Simulation summary

PbSi3CGe3 (Pmm2), +2.4% biaxial strain in the (100) plane by PET-MAD-S 1.6 (machine-learned potential) => mean atomic volume 21.1 A^3/atom
CaF$_2$ (#58) by r²SCAN => mean atomic volume 15.8 A^3/atom [expt.: CaF2 (Fm-3m): volume = 13.59 Å³/atom (298 K, diffraction)]